DFT results

crystal; symmetry; system; lab value; method; remark; result
Hf2 Ru1 W1; No. 123; -; -; rSCAN; -; ΔH_f -0.35 eV/atom
Hf1 Si2 Ti1; No. 31; -; -; r2SCAN; -; "D_calc 7.403 g/cc; mean NN distance 2.521 angstrom; lattice constant a 3.701 angstrom; b-axis length 6.683 angstrom; lattice parameter c 5.125 angstrom; Hf-site bond length averaged over the 7 nearest neighbours 2.739 angstrom"
In1 Ni6 Sn1; No. 187; -; -; PBEsol; -; "elastic stiffness constant C33 328.4 GPa; elastic stiffness constant C44 61.25 GPa; Poisson's ratio (Hill) 0.329; v_L (polycrystal) 5.342 km s⁻¹; transverse sound velocity v_t of the polycrystalline aggregate 2.697 km s⁻¹; Θ_D (elastic) 388.5 K"
Ni2 Pd1 S4; No. 65; -; -; PBEsol+DMFT; -; "largest lasting magnetic moment of any d shell in the paramagnetic regime 0.286 Bohr magnetons; largest instantaneous d-shell magnetic moment 1.123 Bohr magnetons; quasiparticle mass enhancement 1.541"
Pb4 S1 Se1 Sn2 Te4; No. 5; -; -; optPBE-vdW; -; volume 33.0 Å³ per atom
Al2 B1 Ga1 N4; No. 82; under 2 GPa pressure; -; r2SCAN; -; "lattice constant a 4.219 angstrom; lattice parameter c 8.361 angstrom; D_calc 4.252 g/cc; mean NN distance 1.725 angstrom; shortest bond length from Ga to its first coordination sphere 1.927 angstrom; largest Ga–ligand distance in the first coordination shell 1.927 angstrom"
Mo1 Nb1 Si1; No. 189; -; -; AM05; -; volume 15.0 Å³ per atom
V4 W1 Zr1; No. 216; under 3 GPa pressure; -; HISS; -; theoretical band gap E_g 0.00 eV
As1 Ca1 Li1; No. 139; -; -; PBEsol+D3(BJ); -; density of states within about 0.2 eV of the Fermi energy 0.192 states/eV per atom
As1 Te1 Y2; No. 166; -; -; HSE06; -; "density of states within about 0.2 eV of the Fermi energy 0.325 states/eV per atom; average Fermi velocity 7.025 10⁵ m/s"
α-cristobalite SiO2; -; -; a = 4.96, c = 6.94 Å (α-cristobalite), density = 2.26 g/cm³ (cristobalite, X-ray density, phase in fly ash sintered at 1200 C, X-ray diffraction); HSE06; -; "lattice constant a 5.073 angstrom; lattice parameter c 7.093 angstrom; D_calc 2.186 g/cc; mean NN distance 1.609 angstrom; shortest bond length from Si to its first coordination sphere 1.609 angstrom; largest Si–ligand distance in the first coordination shell 1.609 angstrom"
γ-Ge3N4; -; [001] axis strained uniaxially by +1%; unstrained Ge3N4 (γ, spinel, Fd-3m): density = 6.57 g/cm³; HSE06; -; "D_calc 6.595 g/cc; mean NN distance 1.917 angstrom; shortest bond length from Ge to its first coordination sphere 1.891 angstrom; largest Ge–ligand distance in the first coordination shell 1.998 angstrom; mean lateral strain ε_lat -0.293 %"
ScZrN; P-6m2; -; -; LDA; -; ΔH_f -1.54 eV/atom
Hf1 O3 Sr1; No. 12; -; -; r2SCAN; without LO-TO splitting; top zone-centre optical mode 661 cm-1
Cd1 Cu1 Mg1 Se4 Zn1; No. 82; -; -; LDA; -; density of states within about 0.2 eV of the Fermi energy 0.584 states/eV per atom
Co2 Mn1 Ta2 V1; No. 12; -; -; optPBE-vdW; -; "density of states within about 0.2 eV of the Fermi energy 1.282 states/eV per atom; spin polarization around the Fermi energy -9.30 %; highest spin moment of any atom 0.951 Bohr magnetons"
SrCaGe; F-43m; -; -; PBEsol0; without LO-TO splitting; top zone-centre optical mode 164 cm-1
B3 V2; No. 63; ε_biax = +1% in the (001) plane; -; r2SCAN+D3(BJ); -; theoretical band gap E_g 0.00 eV
MgMnPt4Au2N2; I4/mmm; -; -; LDA; not the ground state; total magnetic moment per atom 0.35 μ_B/atom
K1 Sb1 Te2; No. 99; -; -; PBEsol; -; "D_calc 4.494 g/cc; mean NN distance 2.967 angstrom; lattice constant a 4.418 angstrom; K-site bond length averaged over the 6 nearest neighbours 3.540 angstrom"
geikielite (MgTiO3); No. 148; -; band gap = 3.7 eV (geikielite); MS1; -; theoretical band gap E_g 4.01 eV
ceria (CeO2); No. 225; ε_biax = +1% in the (111) plane; unstrained CeO2 (Fm-3m): volume = 13.20 Å³/atom (diffraction); optPBE-vdW; -; volume 13.9 Å³ per atom
CsNaGe2H6; Pm; -; -; PBEsol; -; Θ_D (elastic) 166.8 K
Ba4 O3; No. 215; +3.6% biaxial strain in (111), no Poisson relaxation; -; LDA; -; "strain energy E_s 17.92 meV/atom; mean in-plane stress σ_∥ (positive = tensile) 2.690 GPa"